DFT results

[PET-OMAD-S (machine-learned potential)] ZrTe2, 2D form, +0.75% biaxial strain in its plane (remark: without LO-TO splitting): highest zone-center phonon = 222 cm⁻¹
[PBE] trigonal Cs3SbAsBr9 (#156): hole mass (harmonic mean over directions) = 1.373 m_e
[LDA] hexagonal ReSeO6 (#191): lattice constant a = 7.184 Å, lattice constant c = 7.503 Å, density = 5.366 g/cm³, mean distance to the nearest neighbour = 1.857 Å, shortest distance from O to its first shell of neighbours = 1.824 Å, longest distance from O to its first shell of neighbours = 1.927 Å
[SevenNet-l3i5 (machine-learned potential)] tetragonal FeCoCdPb (#99): elastic constant C44 = 19.13 GPa, Poisson's ratio (Hill average) = 0.409
[r2SCAN] CdCrGeO5 (C2/c): calculated gap between filled and empty bands at the mesh's k-points, which can be wider than the band gap (0 if under 0.1 eV) = 0.00 eV
[PBEsol] orthorhombic SnGeSi2O8 (#44): electron effective mass = 0.30 electron masses
[PBE+D3(BJ)] WMo3S8 (P-6m2), +0.5% biaxial strain in the (0001) plane: lattice constant a = 3.165 Å, lattice constant c = 24.13 Å, density = 5.776 g/cm³, mean distance to the nearest neighbour = 2.404 Å, shortest distance from W to its first shell of neighbours = 2.410 Å, longest distance from W to its first shell of neighbours = 2.410 Å
[r2SCAN] rhombohedral GaN (#166): lowest optical phonon at the zone centre (negative if imaginary) = 127.3 cm⁻¹
[optB88-vdW] trigonal TiSe2 (#164), on the lattice of SnSe2: lowest optical phonon at the zone centre (negative if imaginary) = -82.91 cm⁻¹
[PBE] tetragonal In3SbP2 (#119), -1% biaxial strain in the (110) plane: energy relative to the unstrained cell = 1.177 meV/atom, mean in-plane stress, positive in tension = -0.681 GPa
[rev-vdW-DF2] orthorhombic H2SeO4 (#19): electron effective mass = 0.64 electron masses
[PBEsol] tetragonal RbLaSn2O6 (#123), +0.75% biaxial strain in the (100) plane: energy relative to the unstrained cell = 1.382 meV/atom, mean in-plane stress, positive in tension = 2.386 GPa
[PBE] anatase-type ZrO2 (#141): calculated band gap = 3.89 eV; vs experiment: ZrO2 (phase not stated): band gap = 5.8 eV (indirect)
[EAM (force field)] tetragonal WCo3PtNi3 (#115): volume = 11.8 Å³ per atom
[PET-MAD-S 1.6 (machine-learned potential)] orthorhombic Ag2InSn (#65): bulk modulus = 60 GPa
[r2SCAN] monoclinic Ti5C2N3 (#12), +1.5% biaxial strain in the (001) plane: longest distance from C to its first shell of neighbours = 2.166 Å, strain normal to the (001) plane = -0.702 %
[PBE+U] orthorhombic CsBaCrO3 (#64): formation energy = -2.23 eV per atom
[PBEsol] trigonal ordered ZnS0.5Se0.5 (#156): hole mass (harmonic mean over directions) = 0.333 m_e
[SevenNet-l3i5+D3(BJ) (machine-learned potential)] tetragonal LaTaO4 (#115) (remark: doubtful): volume = 11.3 Å³ per atom; vs experiment: LaTaO4 (Cmc21): volume = 13.61 Å³/atom (diffraction)
[GFN1-xTB (tight binding)] trigonal ordered MoS1.75Se0.25 (#156), at 2 GPa (remark: doubtful: it relaxed to a cell whose proportions differ from the given one's by over 8%): volume = 17.6 Å³ per atom
[rev-vdW-DF2] Zr3S2Se4 (P-3m1): formation energy = -1.48 eV per atom
[PBE] InGaO3 (R3c), +3% biaxial strain in the (11-20) plane: energy relative to the unstrained cell = 14.25 meV/atom, mean in-plane stress, positive in tension = 6.413 GPa
[PBEsol] PbGe (F-43m), -1.6% uniaxial strain along [111]: density of states within about 0.2 eV of the Fermi level = 0.160 states/eV per atom, mean Fermi velocity = 8.126 10⁵ m/s, energy relative to the unstrained cell = 1.941 meV/atom, uniaxial stress, positive in tension = -1.200 GPa
[MACE-MPA-0 (machine-learned potential)] tetragonal ordered PbS0.5Se0.5 (#123), +3% uniaxial strain along [001], other dimensions held (remark: without LO-TO splitting): highest zone-center phonon = 78 cm⁻¹
[WC] hexagonal CdTe, at 1.5 GPa: volume = 33.3 Å³ per atom; vs experiment: CdTe (F-43m) at ambient pressure: volume = 34.01 Å³/atom (diffraction)
[LDA] Fe5Co4Ni (P4/mmm): magnetic moment = 2.08 μB per atom; vs experiment: Fe5Co4Ni (alloy, Im-3m): saturation moment per atom = 2.126 μB (300 K, VSM saturation at room temperature)
[PBEsol] PbZr3O4F6 (Fm-3m), +1.5% biaxial strain in the (001) plane, other dimensions held: mean in-plane stress, positive in tension = 5.324 GPa
[PBEsol] rhombohedral ordered Ge0.125Si0.875 (#160): electron effective mass = 0.26 electron masses
[r2SCAN] GeSi5N8 (I-4), +2% biaxial strain in the (110) plane: calculated band gap = 3.92 eV
[AM05] quartz (SiO2) (#154), +1% uniaxial strain along [1-100]: volume = 13.5 Å³ per atom; vs experiment: unstrained SiO2 (P3221): volume = 12.56 Å³/atom (diffraction)
[MACE-MPA-0 (machine-learned potential)] trigonal MgZn3S2Se2 (#156), -2.25% uniaxial strain along [0001]: energy relative to the unstrained cell = 3.343 meV/atom, uniaxial stress, positive in tension = -2.053 GPa
[PBEsol] orthorhombic MgScGaO4 (#74): volume = 11.2 Å³ per atom